## (100)-oriented AlKF4 surface [I-4m2], slab thickness = 14.6 Å
DFT (LDA) results
calculated band gap: 5.88 eV

## (110)-oriented thortveitite-type Sc2Si2O7 surface, slab thickness = 5.1 Å
DFT-PBEsol results
valence band maximum below the vacuum level: 7.01 eV

## (001)-oriented B1 LiCl surface, slab thickness = 5.1 Å
revTPSS results
calculated smallest direct gap: 6.279 eV
measured: bulk LiCl (rock-salt, Fm-3m): band gap = 9.5 eV (approximate)

## MnP2SnS6 [C2], 2D sheet, 2 monolayers
rev-vdW-DF2 results
E_vac − E_CBM: 4.61 eV

## wurtzite MgTe [P63mc], (10-10) surface, 16.0 Å film
r²SCAN+D3(BJ) results
remark: doubtful: it includes the strain energy of another functional's geometry
E_surf: 0.44 J/m²

## ordered Ga1.5Al0.5O3 [R3]
mBJ results
calculated band gap: 5.40 eV
measured: Ga1.5Al0.5O3 (alloy, monoclinic beta, C2/m): band gap = 5.15 eV (film, XPS energy loss onset)

## V2Cl2FBr3, 2D sheet
DFT (r2SCAN) results
average nearest-neighbor distance: 2.266 Å
thickness t measured between outermost atomic centres: 3.007 Å
cell parameter a: 6.410 Å
b-axis length: 10.33 Å
average distance from Cl to its 2 nearest neighbors: 2.397 Å
average distance from F to its 2 nearest neighbors: 1.971 Å

## GeSSe [P3m1], 2D sheet, 1-layer
HSE06+D3(BJ) results
calculated smallest direct gap: 1.438 eV

## ordered Hf0.5Ti0.5SSe [Pm], 2D sheet, 2 monolayers
PBE+D3(BJ) results
work function: 5.50 eV

## α-cristobalite SiO2 [P41212], (100) surface, 7.6 Å film
DFT (r2SCAN) results
valence band maximum below the vacuum level: 8.28 eV
measured: SiO2 (amorphous): ionisation energy = 9.4 eV

## TiNbTaN3 [P3], neutral Ta vacancy defect, 36-atom host supercell
DFT-PBEsol results
mean outward relaxation of the nearest neighbours around the defect: 0.090 Å
largest displacement of a host atom: 0.154 Å

## WTaSi2C4 [P3m1]
DFT-PBE results
density of electronic states g(E) within roughly 0.4 eV on either side of the Fermi level: 0.370 states/eV per atom

## MoSeTe, 2D sheet
DFT-PBE results
remark: doubtful
E_vac − E_CBM: 3.50 eV

## In2Ni [I4/mcm], Ni-site Co, 1 of 8 replaced
DFT-PBEsol results
cell parameter a: 6.343 Å
length of lattice vector c: 5.384 Å
average bond length at the dopant site (10 nearest neighbors): 2.691 Å
volumetric strain based on volume per atom: -0.112 %

## (100)-oriented D022 Al3V surface, slab thickness = 7.5 Å
vdW-DF results
net magnetization: 0.13 μB/atom

## (11-20)-oriented ordered AlAs0.5Sb0.5 surface [P3m1], slab thickness = 4.2 Å
DFT-PBEsol results
E_vac − E_CBM: 3.83 eV